Q: What does HSE12 give for Bi2Se3O10 (space group C2/c)?
A: The theoretical largest gap near EF is 5.596 eV and the theoretical E_gap (HOMO-LUMO) is 5.596 eV.

Task: estimate the rMS-RPBEl result for the (010) facet of RuTi3 (space group Immm) (film thickness 6.7 Å).
Answer: workfunction 4.31 eV

Task: estimate the r²SCAN+rVV10 result for the (10-10) facet of Al3ZnMg3Ge2 (space group P-62m) (film thickness 11.7 Å).
Answer: theoretical band-gap energy 0.00 eV

Q: What does LDA give for the (100) surface of V5Al (space group Cmmm) (6.4 Å film)?
A: The mean density of states in a window of roughly ±0.2 eV centred on EF is 1.284 states/eV per atom.

Q: What does HSE06 give for the (010) facet of Si2GeSn (space group Fmm2) (9.7-Å-thick slab passivated with hydrogen)?
A: The ionisation energy is 4.74 eV.

Experiment gives undoped GeO2 (rutile, P42/mnm) a band gap of 4.68 eV (10 K, optical absorption).
Q: What does DD-RSH-CAM give for Li substituting for Ge in rutile GeO2 (space group P42/mnm) (1 in 8)?
A: The theoretical largest gap near EF is 1.783 eV, the theoretical E_gap (HOMO-LUMO) is 0.000 eV, the net spin magnetisation per cell is 3 μ_B and the max. atomic spin moment ms is 0.628 μ_B.

Task: estimate the vdW-DF-cx result for the point defect Ge_Al in AlF3 (space group Pm-3m) (1/16 substitution).
Answer: net spin magnetisation per cell 1 μ_B and max. atomic spin moment ms 0.459 μ_B

Task: estimate the TM result for the (010) surface of NiSn2 (space group Pnma) (6.0 Å film) (remark: doubtful: it includes the strain energy of another functional's geometry).
Answer: E_surf 0.99 J/m²

Q: What does r²SCAN-L give for TiWSi3C5 (space group P3m1)?
A: The mean density of states in a window of roughly ±0.4 eV centred on EF is 0.304 states/eV per atom.

Task: estimate the HSE06 result for the (11-20) surface of In2PAs (space group P-6m2) (3.9 Å film).
Answer: workfunction 5.78 eV

Q: What does LDA give for the (110) surface of Sc3BiTe2 (space group I4/mmm) (5.8 Å film)?
A: The mean density of states in a window of roughly ±0.2 eV centred on EF is 0.803 states/eV per atom.

Task: estimate the PBEsol result for Sn2Zr4CN (space group P-3m1).
Answer: stiffness matrix element C33 253.7 GPa, stiffness matrix element C44 99.91 GPa, polycrystalline Poisson's ratio ν (Hill average) 0.262, longitudinal sound speed in the polycrystalline material 5.812 km s⁻¹, polycrystalline transverse sound velocity 3.300 km s⁻¹ and θD from elastic constants 423.1 K

Q: What does r2SCAN give for the (100) facet of HfSbTe (space group Immm) (film thickness 3.8 Å)?
A: The ionisation energy is 4.53 eV.

Q: What does HSE06 give for the (100) facet of NiNbTa (space group Fddd) (film thickness 3.8 Å) (remark: doubtful: it includes the strain energy of another functional's geometry)?
A: The E_surf is 2.73 J/m².

Task: estimate the PBEsol result for a K substitutional on Rb in Rb₂ZrBr₆ (space group I4/m) (1 in 8).
Answer: substitutional energy 0.16 eV

Task: estimate the r2SCAN result for the (100) facet of AuV (space group P21/m) (film thickness 10.9 Å).
Answer: workfunction 4.20 eV

Q: What does r2SCAN give for Ni6CoFe (space group Cmcm)?
A: The mean Fe–neighbor distance (12 nearest neighbors) is 2.480 Å.

Task: estimate the LDA result for the point defect Sb_Po in LiNaPo (space group P4/nmm) (1/8 substitution) (remark: doubtful: it includes the strain energy of another functional's geometry).
Answer: substitutional energy 1.59 eV

Q: What does r2SCAN give for a neutral Pd vacancy (site 1 of 3) in Yb3Pd4 (space group R-3) (28-atom cell)?
A: The mean outward displacement of first-shell atoms from the defect site is -0.031 Å and the largest displacement of a host atom is 0.059 Å.

Q: What does r²SCAN+D3(BJ) give for a two-dimensional structure of MoZrSe4 (space group Cm) (2 monolayers) (remark: doubtful)?
A: The ionisation energy is 5.98 eV.

Q: What does PBEsol give for Cu9Ca2Sr (space group C2/m) (remark: doubtful: it relaxed to a cell whose proportions differ from the given one's by over 8%)?
A: The volume is 15.9 Å^3/atom.

Task: estimate the PBEsol result for Co2NbMg (space group Fm-3m).
Answer: mean density of states in a window of roughly ±0.2 eV centred on EF 0.610 states/eV per atom, average Fermi velocity 2.901 10⁵ m/s, spin polarization around the Fermi energy 63.16 %, GH 76.65 GPa, E_VRH 200.3 GPa and stiffness matrix element C11 252.9 GPa

Task: estimate the HSE06 result for the (010) surface of YNiZn3 (space group P21/m) (8.0 Å film) (remark: doubtful: it includes the strain energy of another functional's geometry).
Answer: E_surf 1.23 J/m²

Q: What does GAM give for the (100) facet of ZnPtSr (space group P4/nmm) (film thickness 10.8 Å) (remark: doubtful: it includes the strain energy of another functional's geometry)?
A: The E_surf is 0.63 J/m².

Task: estimate the r2SCAN result for the neutral point defect V_Cu (8-fold site) in Al4Cu3Mn (space group P4/mmm) (supercell size: 32 atoms, reference: pure elements).
Answer: E_f 0.14 eV

Q: What does HSE06 give for CoSi31 (space group P1) (dopants on mutually distant sites) (remark: doubtful)?
A: The theoretical largest gap near EF is 0.365 eV and the theoretical E_gap (HOMO-LUMO) is 0.365 eV.

Q: What does HSE06 give for the (001) facet of AlVF5 (space group Immm) (film thickness 11.3 Å)?
A: The E_surf is 0.96 J/m².

Task: estimate the HSE06 result for a neutral Sr vacancy (next to 4 Cu and 10 Sn) in Sr3Cu2Sn7 (space group P2/m) (24-atom cell, from the pure elements) (remark: doubtful: it includes the strain energy of another functional's geometry).
Answer: E_f 2.97 eV

Q: What does HSEsol give for the (10-10) facet of Sn2Al3FeY3 (space group P-62m) (film thickness 12.4 Å)?
A: The theoretical band-gap energy is 0.00 eV.

Q: What does r2SCAN give for the point defect Br_Te (site 2 of 2) in WNbSe3Te (space group P3m1) (1/6 substitution) (remark: doubtful: it includes the strain energy of another functional's geometry)?
A: The substitutional energy is 0.14 eV.

Task: estimate the HSE06 result for the (11-20) facet of Zn2MgO3 (space group P-3m1) (film thickness 6.0 Å).
Answer: electron affinity χ 3.61 eV

Q: What does PBEsol give for the point defect Sc_Ti in Ga6Ti (space group P63/mmc) (1/6 substitution)?
A: The mean density of states in a window of roughly ±0.4 eV centred on EF is 0.383 states/eV per atom.